Simulation summary

[PBEsol] In2Ga3AlSb6 (No. 156): mass density = 5.387 g/cc, average nearest-neighbor distance = 2.687 Å, a-axis lattice constant = 4.416 Å, unit-cell edge length c = 21.84 Å, average of the 4 shortest interatomic distances from the Sb site = 2.714 Å
[PBEsol] cubic PbZrO3: mass density = 8.103 g/cc, average nearest-neighbor distance = 2.242 Å, a-axis lattice constant = 4.141 Å, average of the 6 shortest interatomic distances from the Zr site = 2.070 Å; vs lab value: density = 7.9826 g/cm³ (cubic perovskite, 520 K, X-ray density from lattice constant), a = 4.16 Å (cubic perovskite, paraelectric, 523 K)
[PBE] Ge (P43212): mass density = 5.597 g/cc, average nearest-neighbor distance = 2.521 Å, a-axis lattice constant = 6.025 Å, unit-cell edge length c = 7.123 Å, shortest interatomic distance involving Ge = 2.521 Å; vs lab value: density = 5880 kg/m³ (γ, tP12, metastable, decompressed from high pressure), a = 5.933, c = 6.98 Å (ST12 tetragonal (Ge-III), powder XRD)
[PBEsol] Mg2PtLi (No. 194): mass density = 5.954 g/cc, average nearest-neighbor distance = 2.637 Å, a-axis lattice constant = 4.452 Å, unit-cell edge length c = 8.144 Å, average of the 3 shortest interatomic distances from the Li site = 2.570 Å
[LDA] Cr2OSe (No. 115) (remark: not the ground state): mass density = 5.621 g/cc, average nearest-neighbor distance = 2.038 Å, a-axis lattice constant = 3.206 Å, unit-cell edge length c = 5.719 Å, average of the 2 shortest interatomic distances from the Cr site = 1.909 Å
[PBEsol] NbN (No. 189): mass density = 7.904 g/cc, average nearest-neighbor distance = 2.074 Å, a-axis lattice constant = 5.188 Å, unit-cell edge length c = 2.890 Å, average distance from the Nb site to the atoms in its nearest-neighbour shell = 2.131 Å; vs lab value: NbN (cubic, Fm-3m): density = 8.36 g/cm³ (theoretical density)
[PBEsol] cubic perovskite SrVO3, alternating spin-up and spin-down (111) planes: mass density = 5.595 g/cc, average nearest-neighbor distance = 2.064 Å
[LDA] ordered Mg0.25Cd0.25Zn0.5O (No. 139): mass density = 6.655 g/cc, average nearest-neighbor distance = 2.067 Å, a-axis lattice constant = 4.381 Å, unit-cell edge length c = 17.24 Å
[PBE] W2NbC3 (No. 164): mass density = 12.80 g/cc, average nearest-neighbor distance = 2.189 Å, a-axis lattice constant = 3.119 Å, unit-cell edge length c = 7.648 Å, average of the 6 shortest interatomic distances from the W site = 2.193 Å
[PBEsol] Fe3TeO6 (No. 148) (remark: not the ground state): mass density = 5.810 g/cc, average nearest-neighbor distance = 1.979 Å, a-axis lattice constant = 8.248 Å, unit-cell edge length c = 11.38 Å, average of the 6 shortest interatomic distances from the Fe site = 2.167 Å
[PBEsol] cubic Laves phase YCo2 (Fd-3m): mass density = 7.863 g/cc, average nearest-neighbor distance = 2.633 Å, a-axis lattice constant = 7.043 Å, average of the 16 shortest interatomic distances from the Y site = 2.952 Å; vs lab value: a = 7.22 Å
[PBEsol] wolframite NiWO4, alternating spin-up and spin-down (001) planes: mass density = 8.151 g/cc, average nearest-neighbor distance = 1.885 Å
[PBEsol] Si: mass density = 2.317 g/cc, average nearest-neighbor distance = 2.356 Å, a-axis lattice constant = 5.440 Å, shortest interatomic distance involving Si = 2.356 Å; vs lab value: density = 2.33 g/cm³ (cubic, 298 K), a = 5.428 Å (diamond, 298 K)
[PBE] In5GaN6 (Pmm2): mass density = 6.582 g/cc, average nearest-neighbor distance = 2.112 Å, a-axis lattice constant = 3.503 Å, cell parameter along the b axis = 10.56 Å, unit-cell edge length c = 4.964 Å, average of the 4 shortest interatomic distances from the Ga site = 2.017 Å
[PBE] ZnCdCo4O8 (F-43m): mass density = 6.269 g/cc, average nearest-neighbor distance = 1.948 Å, a-axis lattice constant = 8.310 Å, average of the 4 shortest interatomic distances from the Zn site = 2.020 Å
[PBE] Pb2HfNbO6 (No. 160), under 9 GPa pressure: mass density = 9.742 g/cc, average nearest-neighbor distance = 2.176 Å, shortest interatomic distance involving Pb = 2.854 Å